First-principles data

We ran DFT-r2SCAN on CrFInO4 [C2/m] and found that its me* is 3.70 m_e.
We ran DFT-r2SCAN on Li4BeN2 (lithium beryllium nitride) [R-3m] and found that its ratio of bulk to shear moduli (K/G) is 1.44, its longitudinal wave velocity is 9.20 km s⁻¹, its transverse elastic wave velocity vt is 5.52 km s⁻¹, its vm is 6.11 km s⁻¹, its Debye temp. is 867 K and its minimum lattice contribution to the thermal conductivity is 2.6 W/(m K).
When TaRuOsAl intermetallic [F-43m] is calculated with DFT-r2SCAN, the 5d-projected electron count per Ta site in the occupied bands is 3.7, the Ta 5d-band center vs. EF (occupied states) is -3.81 eV, the 4d-projected electron count per Ru site in the occupied bands is 7.4, the Ru 4d-band center vs. EF (occupied states) is -3.12 eV, the 5d-projected electron count per Os site in the occupied bands is 7.1 and the Os 5d-band center vs. EF (occupied states) is -3.25 eV.
When LiAgIrF6 (lithium silver iridium fluoride) [C2/c] is calculated with DFT-HSE06, the calculated direct gap Eg^dir is 1.64 eV.
When Zr3CoNiRhAl3 [P-6] is calculated with DFT-r2SCAN, the EFG tensor eigenvalue Vzz for Zr is 4.76 ×10²¹ V/m², the ηQ(Zr) is 0.50, the magnitude of e²qQ/h at the Zr site is 20.3 MHz, the highest NQR transition frequency for Zr is 5.82 MHz, the EFG tensor eigenvalue Vzz for Co is 9.63 ×10²¹ V/m² and the ηQ(Co) is 0.00.
When Li2Ca2Ta3O10 (lithium calcium tantalum oxide) [I4/mmm] is calculated with DFT-r2SCAN, the volume per atom is 12 Å^3/atom. Experimentally, it has a volume of 11.85 Å³/atom (diffraction).
When CuSe4Ta4Te4 [F-43m] is calculated with DFT-r2SCAN, the 3d-projected local density of states at the Fermi level per eV per copper atom is 0.72, the 5d-projected local density of states at the Fermi level per eV per tantalum atom is 0.84, the 5s-projected local density of states at the Fermi level per eV per tellurium atom is 0.008, the 5p-projected local density of states at the Fermi level per eV per tellurium atom is 0.80 and the 4p-projected local density of states at the Fermi level per eV per selenium atom is 0.099.
When Ti2RhAu [P4/mmm] is calculated with DFT-r2SCAN, the 3d-projected local density of states at the Fermi level per eV per titanium atom is 1.11, the 4d-projected local density of states at the Fermi level per eV per rhodium atom is 0.24 and the 5d-projected local density of states at the Fermi level per eV per gold atom is 0.12.
When Y5ScSe6 (yttrium scandium selenide) [C2/m] is calculated with DFT-r2SCAN, the mean atoms-in-molecules (AIM) charge on Y is 1.68 e, the mean atoms-in-molecules (AIM) charge on Sc is 1.56 e and the mean atoms-in-molecules (AIM) charge on Se is -1.66 e.
When CaMg5Se6 (calcium magnesium selenide) [C2/m] is calculated with DFT-r2SCAN, the me* is 0.38 m_e.
When CsLiMgS2 (cesium lithium magnesium sulfide) [I-4m2] is calculated with r2SCAN+rVV10, the shortest Li–S distance is 2.45 angstrom, the shortest Mg–S distance is 2.45 angstrom and the shortest Cs–S distance is 3.68 angstrom.
We ran DFT-HSE06 on Ga6SnTe10 [C2] and found that its calculated direct gap Eg^dir is 1.34 eV, its calculated SOC-corrected band gap is 1.10 eV and its calculated SOC-corrected minimum direct gap is 1.21 eV.
When Cr2O8SnTe [Cmmm] is calculated with r2SCAN+U shifted to the HSE06 gap, the direct optical absorption onset E_onset at 1 μm⁻¹ is 3.92 eV, the calculated onset–gap separation (E_onset − E_gap) is 1.16 eV, the direct optical absorption onset E_onset at 10 μm⁻¹ is 4.86 eV, the linear absorption coefficient (direct transitions, 589 nm) is 0.00 per μm and the limiting efficiency of a 0.5-micrometre-thick solar cell based on the direct absorption spectrum is 0.7 %.
We ran r2SCAN+U on YMnAlO5 (yttrium manganese aluminum oxide) [Pbam] and found that its ratio of bulk to shear moduli (K/G) is 1.82, its longitudinal wave velocity is 8.29 km s⁻¹, its transverse elastic wave velocity vt is 4.67 km s⁻¹, its vm is 5.20 km s⁻¹, its Debye temp. is 706 K and its minimum lattice contribution to the thermal conductivity is 2.0 W/(m K).
We ran DFT-r2SCAN on Zn3BeSe4 (zinc beryllium selenide) [P-43m] and found that its bulk modulus B0 is 68 GPa.
We ran r2SCAN+U+rVV10 on RbKFeBr4 [P-1] and found that its shortest Fe–Br distance is 2.44 angstrom, its shortest K–Br distance is 3.31 angstrom and its shortest Rb–Br distance is 3.40 angstrom.
When Ni9IrPt2 intermetallic [P4/mmm] is calculated with DFT-r2SCAN, the ⟨V_Bader⟩(Ni) is 10.2 Å3, the ⟨V_Bader⟩(Ir) is 16.2 Å3 and the ⟨V_Bader⟩(Pt) is 16.7 Å3.
When Y4Pt3Au intermetallic [Pmm2] is calculated with DFT-r2SCAN, the ρλ along the worst axis is 29.7 ×10⁻¹⁶ Ω m².
When MnAsO4·H2O [C2/c] is calculated with r2SCAN+U, the mean Mn spin moment together with the spin it induces in its surroundings is 4 Bohr magnetons.
We ran DFT-r2SCAN on Sc3Ni2Sn4 intermetallic [C2/m] and found that its EFG tensor eigenvalue Vzz for Ni is -1.36 ×10²¹ V/m², its ηQ(Ni) is 0.22, its magnitude of e²qQ/h at the Ni site is 5.34 MHz and its highest NQR transition frequency for Ni is 2.69 MHz.
When C8H16Br2S2Se [C2/c] is calculated with r2SCAN + spin-orbit coupling, the hole-band spin splitting is 0.00 meV, the VB spin-splitting coefficient α is 0.00 eV Å, the energy separation of the spin-split conduction bands is 0.00 meV and the SOC-induced spin-splitting parameter α (conduction band) is 0.00 eV Å.
We ran DFT-r2SCAN on Nb3CoAl3Ge2 (niobium cobalt aluminum germanide) [P-62m] and found that its 4d-projected electron count per Nb site in the occupied bands is 4.5, its Nb 4d-band center vs. EF (occupied states) is -2.37 eV, its 3d-projected electron count per Co site in the occupied bands is 8.1, its Co 3d-band center vs. EF (occupied states) is -1.85 eV, its 3p-projected electron count per Al site in the occupied bands is 2.1 and its Al 3p-band center vs. EF (occupied states) is -4.13 eV.
When MgTiN2 (magnesium titanium nitride) [Pnma] is calculated with r2SCAN shifted to the HSE06 gap, the refractive index na at 589 nm is 2.79, the index of refraction along b at a wavelength of 589 nm is 3.04 and the RI at 589 nm (along c) is 2.92.
When Ti2V2Mn intermetallic [I4/mmm] is calculated with DFT-r2SCAN, the volume per atom is 15 Å^3/atom.